Calculated properties

With r²SCAN, we obtain for rhombohedral BiBr6Li2Na in R-3, no. 148 ((0001) plane strained biaxially by +0.75%) a lowest optical phonon at the zone centre (negative if imaginary) of 44.65 cm⁻¹, a mean electronic relative permittivity of 3.514, a long-wavelength refractive index (mean over directions) of 1.875 and a birefringence (extraordinary less ordinary index) of -0.173.

Calculations on hexagonal Al2CuPtTi2 in P-6m2, no. 187 with HSEsol+SOC yield a calculated band gap of 0.0 eV.

With HSE06, we obtain for GaAlB3N5 in R3m (at 5 GPa) a calculated band gap of 3.6 eV.

With rVV10+SOC, we obtain for trigonal S2Se4Zr3 in P-3m1, no. 164 ((0001) plane strained biaxially by +2%) (remark: without LO-TO splitting) a highest zone-center phonon frequency of 291 cm-1.

Measurements on MnSn2 (I4/mcm) find a formation enthalpy of -27.4 kJ/mol (tetragonal, 298 K). Calculations on tetragonal MnSn2 in I4/mcm, no. 140 with HSE06 yield a formation energy of 0.0 eV/atom.

With HSE06, we obtain for trigonal CdMg2Te6Zn3 in P3m1, no. 156 ((0001) plane strained biaxially by +1.6%) a calculated band gap of 2.0 eV.

With r²SCAN, we obtain for 1T-S2V a net magnetic moment of 0.3 μB/atom.

With PET-OMat-S (machine-learned potential), we obtain for InB3N3P in R3m a lowest optical phonon at the zone centre (negative if imaginary) of 90.48 cm⁻¹.

Calculations on orthorhombic BaO4Pb2Sr in Cmmm, no. 65 with PBEsol yield a shear modulus (Hill average) of 43.95 GPa, a Young's modulus (Hill average) of 113.8 GPa, a highest zone-centre vibration of the computed cell of 403.6 cm⁻¹, a Poisson's ratio (Hill average) of 0.295, a longitudinal speed of sound in a polycrystal of 4.310 km/s and a transverse speed of sound in a polycrystal of 2.324 km/s.

Calculations on rhombohedral Al3NO3 in R-3m, no. 166 with r²SCAN+rVV10 yield a volume of 9 Å³/atom.

Calculations on tetragonal AlInMgSe4 in I-4, no. 82 ((110) plane strained biaxially by +1.5%, remaining dimensions unchanged) with PBEsol (remark: without LO-TO splitting) yield a highest zone-center phonon frequency of 356 cm-1.

Calculations on rhombohedral Ni3O6Pt in R3, no. 146 ((0001) plane strained biaxially by +1%) with r²SCAN+rVV10 yield a calculated smallest direct gap of 0.679 eV.

Calculations on tetragonal PtRh2Sc3 in P4/mmm, no. 123 with SOGGA11 yield a volume of 17 Å³/atom.

Calculations on Zr2TaC3 in P-3m1 with MS0 yield a calculated band gap of 0.0 eV.

With HSE06, we obtain for monoclinic OTa6 in C2/m, no. 12 (at a pressure of 20 GPa) a calculated band gap of 0.0 eV.

With PBEsol, we obtain for cubic Ba2MnO6Zr in Fm-3m, no. 225 (remark: not the ground state) a lowest optical phonon at the zone centre (negative if imaginary) of 126.4 cm⁻¹.

Calculations on trigonal Bi2O2S in P-3m1, no. 164 with PBEsol0 yield a calculated band gap of 2.9 eV.

With PBEsol, we obtain for orthorhombic AsGaIn4Sb4 in Imm2, no. 44 ((001) plane strained biaxially by +2.4%, remaining dimensions unchanged) (remark: without LO-TO splitting) a highest zone-center phonon frequency of 193 cm-1.

With r²SCAN, we obtain for tetragonal Ni5SeZn in P4/mmm, no. 123 a volume of 12 Å³/atom.

Calculations on trigonal AsIn4N3 in P3m1, no. 156 with PBEsol yield a lowest optical phonon at the zone centre (negative if imaginary) of 32.82 cm⁻¹.

Calculations on monoclinic Pd3Si in C2/m, no. 12 with PET-MAD-S 1.6 (machine-learned potential) yield a volume of 14 Å³/atom.

Calculations on hexagonal Fe5W in P-62m, no. 189 with LDA (remark: doubtful: it includes the strain energy of another functional's geometry) yield a formation energy of -0.1 eV/atom.

With HSE06, we obtain for cubic Cu2MgY in Fm-3m, no. 225 a formation energy of -0.2 eV/atom.

Calculations on orthorhombic AlGaPo4Sr in I222, no. 23 with PBEsol yield a bulk modulus of 27 GPa.

Experimentally, InTe (Fm-3m) has a volume of 29.22 Å³/atom (diffraction). With HSE06, we obtain for tetragonal InTe in I4/mcm, no. 140 a volume of 33 Å³/atom.

Calculations on monoclinic CdIn2Se2Te2 in C2, no. 5 with HSE12 yield a calculated band gap of 1.8 eV.

When unstrained ZrO2 (monoclinic, P21/c) is measured, the smallest direct gap is 5.3 eV (electron energy loss spectroscopy). With LDA, we obtain for ZrO2 in C2/m (on the lattice of TiO2) a calculated smallest direct gap of 3.584 eV.

Calculations on tetragonal MgTiZr2 in P4/mmm, no. 123 with HSE06 yield a bulk modulus of 76 GPa.

Calculations on orthorhombic CoO3Sr2 in Immm, no. 71 (in the Ca2CoO3 lattice) with r²SCAN yield a density of states within about 0.2 eV of the Fermi level of 0.187 states/eV per atom, a spin polarisation near the Fermi level of -99.90 % and a largest spin moment on one atom of 0.908 μB.

Calculations on monoclinic LiSSb in P2_1/m, no. 11 with MACE-MPA-0 (machine-learned potential) yield a shear modulus (Hill average) of 11.13 GPa, a Young's modulus (Hill average) of 28.70 GPa, a Poisson's ratio (Hill average) of 0.289, a longitudinal speed of sound in a polycrystal of 3.224 km/s, a transverse speed of sound in a polycrystal of 1.754 km/s and an elastic Debye temperature of 200.3 K.

With HSE06+D3(BJ), we obtain for triclinic Br2I4Na2Pt in P-1, no. 2 a formation energy of -1.1 eV/atom.

Calculations on Ba3CaSn2Bi2 in Fmmm with PET-OMat-S (machine-learned potential) yield a volume of 37 Å³/atom.